Calculated properties

- Au [Fm-3m, cubic]: revPBE atomic volume 18.7 A^3/atom [measured: volume 16.88 Å³/atom (293 K, diffraction)]
- ordered Mg0.5Zn0.5O [R3m, rhombohedral], +1.5% biaxial strain in the (0001) plane: MACE-MPA-0 (machine-learned potential) atomic volume 12.5 A^3/atom
- ordered Mg0.25Zn0.75O [P-4m2, tetragonal], +1.5% uniaxial strain along [110]: MACE-MPA-0 (machine-learned potential) atomic volume 12.4 A^3/atom
- cubic NbCaO3: GGA-PBE atomic volume 13.0 A^3/atom
- VTa4CN4 [Cm, monoclinic], -3% uniaxial strain along [001]: GGA-PBE atomic volume 10.5 A^3/atom
- FeZnBaH6 [F-43m, cubic]: DFT-LDA atomic volume 9.8 A^3/atom
- Ti2BiKO6 [Fm-3m, cubic]: SevenNet-0 (machine-learned potential) atomic volume 12.1 A^3/atom
- anatase (TiO2): r²SCAN atomic volume 11.4 A^3/atom [measured: volume 11.35 Å³/atom (298 K, diffraction)]
- AlNa2BC2 [P-6m2, hexagonal], at 2 GPa: GGA-PBE atomic volume 12.4 A^3/atom
- Sc2MgC2 [P-6m2, hexagonal], +1% biaxial strain in the (0001) plane: DFT-LDA atomic volume 15.1 A^3/atom
- BiInCo2 [P21, monoclinic], at 4 GPa: PET-OMat-S (machine-learned potential) atomic volume 16.5 A^3/atom
- CuS [P42/mmc], +0.8% uniaxial strain along [100]: GGA-PBEsol atomic volume 17.5 A^3/atom [measured: unstrained CuS (P63/mmc): volume 16.96 Å³/atom (295 K, diffraction)]